rev-vdW-DF2 run on L12 CrPt3 finished: formation energy = -0.24 eV per atom
HSE06+D3 run on BaMnF4 (barium manganese fluoride) (No. 36) finished: volume = 15.7 Å³ per atom [observed: volume 16.13 Å³/atom (296 K, diffraction)]
optB86b-vdW run on crednerite (CuMnO2) finished: formation energy = -1.34 eV per atom
r²SCANh run on Mn2Mo3O8 (P63mc), on the r2SCAN+U structure finished: calculated band gap = 2.28 eV
HSE06, corrected for spin-orbit coupling run on AgBiP2S6 (P-1) (remark: it relaxed far from the starting structure) finished: calculated band gap = 1.79 eV [observed: band gap 1.7 eV (powder, 295 K, diffuse reflectance)]
MS2 run on L21 Ni2ZrAl (remark: in its own antiferromagnetic order) finished: net magnetic moment = 0.00 μB per atom
BEEF-vdW run on cotunnite-type SnCl2 (Pnma) finished: calculated band gap = 3.23 eV [observed: band gap 3.9 eV (300 K, diffuse reflectance)]
mTASK run on Tl4Nb2S11 (P-1), on the r2SCAN+rVV10 structure finished: calculated band gap = 1.73 eV
HSE06 hybrid DFT run on Cr3Si-type trimolybdenum silicide finished: elastic constant C33 = 532 GPa, elastic constant C44 = 130 GPa, elastic constant C66 = 130 GPa [observed: C44 130 GPa (single crystal, nanoindentation)]
vdW-DF2 run on AgAlTe2 (silver aluminum telluride) (No. 122) finished: lattice constant a = 6.627 Å, lattice constant c = 12.439 Å [observed: a = 6.309, c = 11.85 Å (chalcopyrite, 298 K)]
vdW-DF3-opt2 run on galenobismutite (PbBi2S4) finished: bulk modulus = 54 GPa [observed: bulk modulus 43.9 GPa (galenobismutite, single crystal, single-crystal X-ray diffraction)]
r²SCAN+rVV10 run on GdPd (No. 63) finished: cohesive energy = 5.21 eV per atom
optB86b-vdW run on Eu3S4 (I-43d) finished: lattice constant a = 8.493 Å [observed: a = 8.537 Å (Th3P4 type)]
r²SCAN0 run on cubic aluminum phosphide (remark: of the electrons alone, at long wavelengths) finished: refractive index = 2.61, birefringence = 0.000 [observed: refractive index 2.85 (zincblende, approximate, visible range)]
rVV10 run on CuSiO3·H2O dioptase finished: formation energy = -1.62 eV per atom [observed: formation enthalpy -324.8 kcal/mol for CuSiO3(H2O) (dioptase)]
RPBE run on PbCu2O2 (C2/c) finished: volume = 16.7 Å³ per atom [observed: volume 15.08 Å³/atom (diffraction)]
optB86b-vdW run on SrHfO3 (strontium hafnate) (No. 62) finished: lattice constant a = 5.804 Å, lattice constant b = 8.170 Å, lattice constant c = 5.770 Å [observed: a = 4.069 Å (perovskite, pseudocubic one-formula cell, on the paper's own axes)]
r2SCAN meta-GGA run on alpha-MoO3 (Pnma) finished: formation energy = -2.04 eV per atom [observed: formation enthalpy -180 kcal/mol]
r²SCAN+D4 run on BaSm2CuO5 (Pnma) (remark: 4f moments left out) finished: spin moment of Cu = 0.62 μB
AM05 run on rocksalt ytterbium telluride finished: volume = 29.4 Å³ per atom [observed: volume 32.31 Å³/atom (diffraction)]
HSE06 hybrid DFT run on rock-salt BaO (Fm-3m) finished: formation energy = -2.56 eV per atom [observed: formation enthalpy -548 kJ/mol (quoted experimental value)]
DFT-LDA run on rock-salt CoO (Fm-3m) finished: spin moment of Co = 2.15 μB [observed: ordered moment 3.8 μB (rock salt, for Co)]
HSE06, corrected for spin-orbit coupling run on RbBiGeS4 (No. 14) finished: calculated least direct gap = 2.57 eV
PBE0 run on B20 cobalt monosilicide finished: lattice constant a = 4.441 Å [observed: a = 4.447 Å (FeSi type (B20), X-ray diffraction)]
PBE+D3 run on perovskite potassium zinc fluoride (No. 221) finished: static dielectric constant = 9.7 [observed: static permittivity 8.6 (single crystal, infrared reflectivity at room temperature)]
HSE06 hybrid DFT run on CsYZnSe3 (No. 63) finished: calculated least direct gap = 3.13 eV [observed: band gap 2.29 eV ((001) face, optical)]
revTPSS run on CeRu2Si2 (No. 139) finished: formation energy = -0.89 eV per atom
vdW-DF3-opt2 run on aragonite-type strontium carbonate finished: isotropic shear modulus = 32.4 GPa, isotropic Young's modulus = 83.3 GPa, isotropic Poisson's ratio = 0.286, elastic constant C11 = 75.5 GPa, elastic constant C12 = 34.4 GPa, elastic constant C13 = 45.2 GPa [observed: shear modulus 32 GPa (strontianite (aragonite type), single crystal, 298 K, from single-crystal stiffnesses, Brillouin spectroscopy)]
r2SCAN meta-GGA run on Ag7PbP3S12 (No. 14) finished: lattice constant a = 10.866 Å, lattice constant b = 9.927 Å, lattice constant c = 21.347 Å, cell angle β = 118.97 degrees
AM05 run on rutile NiF2 (P42/mnm) finished: bulk modulus = 118 GPa [observed: bulk modulus 119 GPa]
LAK run on δ′-LiAl3 (No. 221) finished: volume = 15.8 Å³ per atom
HSE06+D3 run on PtAs2 (platinum diarsenide) (No. 205) finished: volume = 17.2 Å³ per atom [observed: volume 17.71 Å³/atom (diffraction)]